1. Li2MoO4 (R-3, No. 148): r2SCAN+U volume 13.4 Å³/atom; vs expt.: volume 13.49 Å³/atom (150 K, diffraction)
2. C5Hf6Sn2 (R-3m, No. 166): r2SCAN+rVV10 volume 14.8 Å³/atom
3. Cd2HgO4Zn (Pmn21, No. 31): DFT (r2SCAN) volume 15.3 Å³/atom
4. Ni4ScSn (F-43m, No. 216): DFT (r2SCAN) volume 13.3 Å³/atom; vs expt.: volume 13.67 Å³/atom (diffraction)
5. Br3F5Pt2 (P21, No. 4): rev-vdW-DF2 volume 18.6 Å³/atom
6. FeHfSn (P63mc, No. 186): DFT (r2SCAN) volume 18.7 Å³/atom
7. O2SeTh2 (P-3m1, No. 164): DFT (r2SCAN) volume 19.3 Å³/atom
8. Hg2Se3Zn (Cc, No. 9): r2SCAN+rVV10 volume 26.6 Å³/atom
9. BTe (C2/m): HSE06+D3 volume 19.7 Å³/atom
10. F2GaHO (Pnma, No. 62): DFT (r2SCAN) volume 9.7 Å³/atom
11. As3Ba2La2 (R-3m, No. 166): optB86b-vdW volume 37.1 Å³/atom
12. Ho2InGe2 (P4/mbm): DFT (r2SCAN) volume 22.3 Å³/atom; vs expt.: volume 21.81 Å³/atom (120 K, diffraction)
13. AgGaIn2Se2Te3 (P1, No. 1): r2SCAN+rVV10 volume 30.4 Å³/atom
14. As2Ge2Ir6Si2Sr2Tl (I4/mmm, No. 139): DFT (r2SCAN) volume 19.6 Å³/atom
15. F6SbTl (R-3, No. 148): r2SCAN+rVV10 volume 15.3 Å³/atom
16. CaMgTe2 (R-3m, No. 166): r2SCAN+rVV10 volume 28.9 Å³/atom
17. Br4Cd3I4Sn2Te (P3m1, No. 156): r2SCAN+rVV10 volume 34.0 Å³/atom
18. AsO5Sb (Pnma, No. 62): r2SCAN+rVV10 volume 12.9 Å³/atom; vs expt.: AsO5Sb (P212121): volume 14.04 Å³/atom (diffraction)
19. Co5Si (P4/mmm, No. 123): DFT (r2SCAN) volume 10.7 Å³/atom
20. O5SSi (C2/c, No. 15): DFT (r2SCAN) volume 10.1 Å³/atom
21. BiRhHf15Ti7O48 (Cmm2): r2SCANh volume 11.8 Å³/atom
22. MnN3Th2 (Immm, No. 71): r2SCAN+rVV10 volume 14.3 Å³/atom
23. InSbSe3 (P21/m, No. 11): r2SCAN+rVV10 volume 26.6 Å³/atom
24. Al6Cu3Li2NaS14Zn2 (C222, No. 21): hybrid DFT (HSE06) volume 19.7 Å³/atom
25. CuLi5S3 (C2/c, No. 15): hybrid DFT (HSE06) volume 14.9 Å³/atom
26. AsO4Tl (Cmcm, No. 63): r2SCAN+rVV10 volume 13.7 Å³/atom
27. O2STh2 (P-3m1, No. 164): DFT (PBEsol) volume 17.7 Å³/atom
28. BS2SeW (R3m, No. 160): HSE06+D3 volume 16.1 Å³/atom
29. Ca15Mg6Sb4As2S12 (C2/m): r2SCAN+rVV10 volume 24.3 Å³/atom
30. BCLa2 (C2/m, No. 12): DFT (r2SCAN) volume 23.9 Å³/atom
31. Na4InO (F-43m): DFT (r2SCAN) volume 23.5 Å³/atom
32. Ac2MgSiN4 (I-4): r2SCAN+rVV10 volume 15.0 Å³/atom